| formula | symmetry | system | theory | remark | result | observed |
|---|---|---|---|---|---|---|
| NbZr<sub>2</sub>CN<sub>2</sub> | Imm2 | on the lattice of HfZr2CN2 | r²SCAN | - | mean distance to the closest neighbouring atom 2.263 Å; mean bond length between the Nb site and its 6 nearest neighbours 2.302 Å | - |
| Ca<sub>2</sub>NiRh | Immm | - | r²SCAN | - | near-Fermi-level density of states (DOS, window half-width ≈ 0.4 eV) 0.503 states/eV per atom; max. Γ phonon freq. (computed cell) 242.2 cm⁻¹ | - |
| Rb2CdGeSe4 | I-42m | on the lattice of K2CdGeSe4 | HSE06 | - | calculated minimum vertical band gap 2.995 eV | - |
| NaCl-type SnSe | - | - | LDA | - | incompressibility 63 GPa | SnSe (alpha-SnSe, GeS type, orthorhombic Pnma): bulk modulus = 31.1 GPa (synchrotron powder XRD in DAC) |
| Ca2MgZn3 | R-3m | - | PET-MAD-S 1.6 (machine-learned potential) | - | VRH shear modulus G 25.66 GPa; E<sub>Hill</sub> 63.80 GPa; second-order elastic constant C<sub>11</sub> 76.40 GPa; second-order elastic constant C<sub>12</sub> 22.32 GPa; second-order elastic constant C<sub>13</sub> 22.39 GPa; second-order elastic constant C<sub>33</sub> 86.18 GPa | - |
| MgCd<sub>3</sub>Se<sub>2</sub>Te<sub>2</sub> | Cmm2 | - | PBEsol | doubtful | mean electronic dielectric constant ε<sub>∞</sub> 7.502; κ<sub>l</sub>,avg (300 K) 3.675 W/(m·K); orientation-averaged phonon thermal conductivity at 300 K for isotopically pure material 3.728 W/(m·K); direction-averaged n(0) 2.739 | - |
| KNaCdTe<sub>2</sub> | I-4m2 | - | r²SCAN | - | unit-cell parameter a 4.708 Å; c-axis lattice parameter 15.36 Å; mass per unit volume 4.190 g/cm³; mean distance to the closest neighbouring atom 3.146 Å | - |
| SnGe<sub>3</sub>STe<sub>3</sub> | Pm | - | MACE-MPA-0 (machine-learned potential) | - | heat of formation -0.17 eV/atom | - |